First-principles data

Q: What does HSE06@PBE give for monoclinic NaLiAl2O4(010) (space group C2/m) (5.7 Å slab)?
A: The electron affinity (EA) is 1.66 eV.

Task: estimate the AM05 result for monoclinic Mn2V2O7 (space group C2/m).
Answer: V/N 12.1 Å³/atom
Measurements on it find a volume of 12.85 Å³/atom (diffraction).

Task: estimate the r²SCAN result for a tin dopant on a magnesium site (SnMg) (site 2 of 7) in orthorhombic BaMg14Ga (space group Amm2) (dopant: Sn, 7.14%).
Answer: near-Fermi-level density of states (DOS, window half-width ≈ 0.4 eV) 0.437 states/eV per atom

Task: estimate the GGA-PBEsol result for orthorhombic HfZrO4 (space group Pmmn).
Answer: calculated min. direct gap 4.171 eV